compound  space group  system  method  remark  result  measured
orthorhombic Au1 Ti3  Cmcm  -  r2SCAN+SOC  -  near-Fermi-level density of states (DOS, window half-width ≈ 0.2 eV) 0.883 states/eV per atom  -
orthorhombic B2 Hf1 Ta1  Amm2  -  MS-B86bl  -  near-Fermi-level density of states (DOS, window half-width ≈ 0.2 eV) 0.302 states/eV per atom; Fermi-surface average of v_F 5.884 10⁵ m/s  -
WC-type ZrTe  -  -  SCAN  -  near-Fermi-level density of states (DOS, window half-width ≈ 0.2 eV) 0.145 states/eV per atom  -
B2 VRu  -  +4.5% axial strain in the [111] direction  GW (G0W0 from PBEsol)  -  near-Fermi-level density of states (DOS, window half-width ≈ 0.2 eV) 1.769 states/eV per atom; Fermi-surface average of v_F 2.555 10⁵ m/s  -
tetragonal Hf1 Pt1 Sr1  P4/nmm  -  LDA  -  near-Fermi-level density of states (DOS, window half-width ≈ 0.2 eV) 0.858 states/eV per atom  -
rhombohedral Ag1 Ni4  R-3m  -  HISS  -  near-Fermi-level density of states (DOS, window half-width ≈ 0.2 eV) 0.282 states/eV per atom; electron spin polarization in an energy window around E_F -23.07 %; max. atomic spin moment m_s 1.135 Bohr magnetons  -
tetragonal C1 Ge1 Si2  P-4m2  -1.5% axial strain in the [100] direction  r²SCAN  -  near-Fermi-level density of states (DOS, window half-width ≈ 0.2 eV) 0.060 states/eV per atom; elastic strain energy 2.405 meV/atom; stress along the uniaxial loading direction (positive for tension) -3.159 GPa  -
CuAl2-type Fe2B  -  -  HSE06  -  near-Fermi-level density of states (DOS, window half-width ≈ 0.2 eV) 0.304 states/eV per atom; electron spin polarization in an energy window around E_F -29.60 %; max. atomic spin moment m_s 2.973 Bohr magnetons  ordered moment = 1.9 μB (tetragonal CuAl2-type, for Fe)
orthorhombic Au1 Hf1 In1  Cmcm  -  PBEsol  -  near-Fermi-level density of states (DOS, window half-width ≈ 0.2 eV) 0.405 states/eV per atom; ΔE relative to F-43m 94.77 meV/atom  -
hexagonal La1 Pd1 Si1  P-6m2  +1.2% axial strain in the [1-100] direction  r²SCAN  -  near-Fermi-level density of states (DOS, window half-width ≈ 0.2 eV) 0.705 states/eV per atom; Fermi-surface average of v_F 4.032 10⁵ m/s; elastic strain energy 0.905 meV/atom; stress along the uniaxial loading direction (positive for tension) 0.993 GPa  -
tetragonal Ag1 In2 La1 Zn1  I-4m2  -  PBEsol+D3(BJ)  -  near-Fermi-level density of states (DOS, window half-width ≈ 0.2 eV) 0.404 states/eV per atom  -
tetragonal Ag2 Al1 Pd2  I4/mmm  sheared by +3% between the [100] and [001] axes  mBEEF  -  near-Fermi-level density of states (DOS, window half-width ≈ 0.2 eV) 0.251 states/eV per atom; elastic strain energy 2.249 meV/atom; τ_shear 1.661 GPa  -
tetragonal Al2 Co3 Nb1  P4/mmm  under an applied pressure of 5 GPa  LDA  -  near-Fermi-level density of states (DOS, window half-width ≈ 0.2 eV) 0.501 states/eV per atom  -
trigonal Se1 Te2 Y3  P-3m1  -  HSE06  -  near-Fermi-level density of states (DOS, window half-width ≈ 0.2 eV) 0.562 states/eV per atom  -
TaTiN  P-3m1  -  r²SCAN  -  near-Fermi-level density of states (DOS, window half-width ≈ 0.2 eV) 0.313 states/eV per atom; intraband plasma frequency ω_p (isotropic average) 3.764 eV; in-plane Drude plasma frequency 3.596 eV; ω_p ∥ c 4.079 eV; orientation-averaged ρλ product 17.43 10⁻¹⁶ Ω m²; resistivity–mean free path product in the basal plane 17.46 10⁻¹⁶ Ω m²  -
L12 PtCu3  -  -  HSEsol  -  near-Fermi-level density of states (DOS, window half-width ≈ 0.2 eV) 0.253 states/eV per atom; Fermi-surface average of v_F 9.131 10⁵ m/s  -
tetragonal Ge2 Pd1 Zr1  P4/nmm  in the ZrAuGe2 lattice  PBEsol  doubtful  near-Fermi-level density of states (DOS, window half-width ≈ 0.2 eV) 0.592 states/eV per atom  -
orthorhombic Ca3 Cu2  Immm  -  HISS  doubtful: it relaxed to a cell whose proportions differ from the given one's by over 8%  near-Fermi-level density of states (DOS, window half-width ≈ 0.2 eV) 0.597 states/eV per atom  -
AlB2-type CrB2  P6/mmm  -  SCAN  -  near-Fermi-level density of states (DOS, window half-width ≈ 0.2 eV) 0.377 states/eV per atom; Fermi-surface average of v_F 3.415 10⁵ m/s; electron spin polarization in an energy window around E_F 66.23 %; max. atomic spin moment m_s 2.185 Bohr magnetons  ordered moment = 0.5 μB (hexagonal C32 (AlB2-type), single crystal, for Cr, neutron scattering)
CaAuAs  P-6m2  +4.5% uniaxial strain along [1-100]  optPBE-vdW  -  near-Fermi-level density of states (DOS, window half-width ≈ 0.2 eV) 0.248 states/eV per atom; Fermi-surface average of v_F 4.005 10⁵ m/s; elastic strain energy 8.599 meV/atom; stress along the uniaxial loading direction (positive for tension) 2.492 GPa  -
hexagonal B2 Co3 Ho1  P6/mmm  -  HSE06  doubtful: the cells may be in different spin or electronic states, so their differences needn't come from the stated change  near-Fermi-level density of states (DOS, window half-width ≈ 0.2 eV) 0.690 states/eV per atom; electron spin polarization in an energy window around E_F -73.42 %; max. atomic spin moment m_s 3.714 Bohr magnetons  B2 Co3 Ho1 (phase not stated): ordered moment = 5.08 μB (for Ho, 4.5 K, neutron diffraction)
tetragonal Pt8 Zr1  I4/mmm  -  r2SCAN+SOC  -  near-Fermi-level density of states (DOS, window half-width ≈ 0.2 eV) 0.881 states/eV per atom  -
tetragonal Cu1 La1 Y1 Zn1  P4mm  in the LaYAuZn lattice  PBEsol  -  near-Fermi-level density of states (DOS, window half-width ≈ 0.2 eV) 1.002 states/eV per atom; Fermi-surface average of v_F 2.915 10⁵ m/s; intraband plasma frequency ω_p (isotropic average) 3.874 eV; in-plane Drude plasma frequency 4.042 eV; ω_p ∥ c 3.514 eV; orientation-averaged ρλ product 13.20 10⁻¹⁶ Ω m²  -
orthorhombic Ge1 Sc1  Cmcm  +1.6% biaxial strain in (001), no Poisson relaxation  LDA  -  near-Fermi-level density of states (DOS, window half-width ≈ 0.2 eV) 0.501 states/eV per atom; Fermi-surface average of v_F 4.450 10⁵ m/s; elastic strain energy 6.702 meV/atom; average in-plane stress (σ_xx + σ_yy)/2 (tensile > 0) 3.755 GPa  -
V5Au  Cmmm  -  r2SCAN+SOC  -  near-Fermi-level density of states (DOS, window half-width ≈ 0.2 eV) 0.878 states/eV per atom  -
cubic Mn1 Pb1 Pd2  Fm-3m  +1.2% (001) biaxial strain  TM  -  near-Fermi-level density of states (DOS, window half-width ≈ 0.2 eV) 0.461 states/eV per atom; Fermi-surface average of v_F 6.652 10⁵ m/s; electron spin polarization in an energy window around E_F -8.68 %; max. atomic spin moment m_s 3.998 Bohr magnetons; elastic strain energy 0.541 meV/atom; average in-plane stress (σ_xx + σ_yy)/2 (tensile > 0) 0.420 GPa  -
ScMoFe4  F-43m  -  vdW-DF2  doubtful  near-Fermi-level density of states (DOS, window half-width ≈ 0.2 eV) 1.417 states/eV per atom; electron spin polarization in an energy window around E_F 26.45 %; max. atomic spin moment m_s 1.889 Bohr magnetons  -
CsCl-type PdCu  -  under an applied pressure of 8 GPa  LDA  -  near-Fermi-level density of states (DOS, window half-width ≈ 0.2 eV) 0.948 states/eV per atom; Fermi-surface average of v_F 3.234 10⁵ m/s  -
cubic Ag1 Ca1 Cu1 In1  F-43m  -  optB86b-vdW  -  near-Fermi-level density of states (DOS, window half-width ≈ 0.2 eV) 0.453 states/eV per atom; Fermi-surface average of v_F 7.722 10⁵ m/s  -
trigonal Cd2 Mg1 Te3  P-3m1  -  PBEsol  -  near-Fermi-level density of states (DOS, window half-width ≈ 0.2 eV) 0.368 states/eV per atom; polycrystalline shear modulus in the Voigt-Reuss-Hill approximation 22.88 GPa; E_VRH 60.12 GPa; c11 83.06 GPa; c12 36.63 GPa; c13 41.94 GPa  -
rhombohedral Pt1 Te1  R-3m  +1.6% (0001) biaxial strain  r2SCAN+D3(BJ)  -  near-Fermi-level density of states (DOS, window half-width ≈ 0.2 eV) 0.451 states/eV per atom; Fermi-surface average of v_F 8.200 10⁵ m/s; elastic strain energy 5.840 meV/atom; average in-plane stress (σ_xx + σ_yy)/2 (tensile > 0) 2.554 GPa  -
cubic Rh3 Ru1  Pm-3m  -  OFR2  -  near-Fermi-level density of states (DOS, window half-width ≈ 0.2 eV) 1.188 states/eV per atom; Fermi-surface average of v_F 5.216 10⁵ m/s  -